Computed values

crystal; space group; case; method; remark; result; experimental value
Ba2SnPb3O6 (barium tin lead oxide); P1; -; MACE-MPA-0 (machine-learned potential); -; mean atomic volume 22.9 A^3/atom; -
Fe3Ag3O4; R-3m; on the lattice of Ag3Au3O4; DFT (r2SCAN); without LO-TO splitting; highest Γ-point phonon frequency 536 cm-1; -
MgV2O6; C2/m; -0.8% biaxial strain in the (001) plane; DFT (r2SCAN); doubtful: this method may have relaxed the cell to another structure than the given one; mean atomic volume 12.9 A^3/atom; unstrained MgV2O6 (C2/m): volume 11.28 Å³/atom (diffraction)
VRu2Si (vanadium ruthenium silicide); P4/mmm; -; DFT (r2SCAN); -; formation energy -0.55 eV atom⁻¹; -